{"compound": "Co6PtNi", "space_group": "C2/m", "method": "DFT-HSE06", "remark": "doubtful: it includes the strain energy of another functional's geometry", "formation energy [eV per atom]": -0.16}
{"compound": "KScNb2O6", "space_group": "I-42m", "method": "MACE-MPA-0 (machine-learned potential)", "formation energy [eV per atom]": -2.64}
{"compound": "Ag4Pb", "space_group": "R-3m", "method": "DFT-HSE06", "formation energy [eV per atom]": 0.11}
{"compound": "CaRuPb2O6", "space_group": "R-3", "system": "R-3 order with 50% unlike pairs", "method": "MACE-MPA-0 (machine-learned potential)", "formation energy [eV per atom]": -1.53}
{"compound": "Zn6S3Se2Te", "space_group": "R3m", "method": "MACE-MPA-0 (machine-learned potential)", "formation energy [eV per atom]": -0.69}
{"compound": "InAl3As3P", "space_group": "Amm2", "method": "DFT-HSE06", "formation energy [eV per atom]": -0.56}
{"compound": "ZnGaSnSb3", "space_group": "Imm2", "method": "r2SCAN+D3(BJ)", "formation energy [eV per atom]": -0.09}
{"compound": "ZrGe", "space_group": "P63/mmc", "system": "initial structure: wurtzite", "method": "LAK", "remark": "doubtful: it includes the strain energy of another functional's geometry", "formation energy [eV per atom]": -0.37}
{"compound": "ordered Hf0.5Zr0.5IrCoPb", "space_group": "P-4m2", "method": "DFT-r2SCAN", "remark": "doubtful: it relaxed to a cell whose proportions differ from the given one's by over 8%", "formation energy [eV per atom]": -0.28}
{"compound": "ZnSnSb2", "space_group": "I-42d", "method": "PET-MAD-S 1.6 (machine-learned potential)", "formation energy [eV per atom]": -0.11}
{"compound": "MnSnPAs", "space_group": "I212121", "method": "DFT-HSE06", "remark": "not the ground state; doubtful: it includes the strain energy of another functional's geometry", "formation energy [eV per atom]": -0.03}
{"compound": "ordered Hg0.75Zn0.25S0.75Te0.25", "space_group": "Pm", "method": "PBEsol+D3(BJ)", "formation energy [eV per atom]": -0.28}
{"compound": "Sr3MoSe6", "space_group": "C2/m", "method": "OFR2", "remark": "doubtful: it includes the strain energy of another functional's geometry", "formation energy [eV per atom]": -1.20}
{"compound": "ordered PbMg0.5Hg0.5S2", "space_group": "Pmm2", "method": "DFT (LDA)", "formation energy [eV per atom]": -0.70}
{"compound": "ordered ZnSe0.5S0.5", "space_group": "P-4m2", "method": "LAK", "formation energy [eV per atom]": -1.01}
{"compound": "LaY5Sb6", "space_group": "C2/m", "method": "DFT-r2SCAN", "formation energy [eV per atom]": -1.42}
{"compound": "PbCd6Te7", "space_group": "R3m", "method": "PET-OMat-S (machine-learned potential)", "formation energy [eV per atom]": -0.42}
{"compound": "NbS", "space_group": "I41md", "method": "DFT-r2SCAN", "formation energy [eV per atom]": -1.09}
{"compound": "Mo3Rh2Ni", "space_group": "P-6m2", "method": "vdW-DF-cx", "remark": "doubtful: it includes the strain energy of another functional's geometry", "formation energy [eV per atom]": -0.02}
{"compound": "RuGaC", "space_group": "P21/m", "method": "DFT-r2SCAN", "formation energy [eV per atom]": 0.45}
{"compound": "MnTe2", "space_group": "R-3m", "experiment": "MnTe2 (Pa-3): formation enthalpy = -125.6 kJ/mol", "method": "DFT-r2SCAN", "remark": "doubtful: it includes the strain energy of another functional's geometry", "formation energy [eV per atom]": -0.41}
{"compound": "TiGeO4", "space_group": "I-4m2", "method": "OFR2", "formation energy [eV per atom]": -2.41}
{"compound": "FeC4O4", "space_group": "Ibam", "experiment": "Fe3(CO)12 (P21/c): formation enthalpy = -1849 kJ/mol (298 K, high-temperature microcalorimetry)", "method": "r2SCAN+rVV10", "formation energy [eV per atom]": -0.65}
{"compound": "Ca3MgZn2N2As2", "space_group": "Pm", "method": "DFT-PBEsol", "formation energy [eV per atom]": -0.80}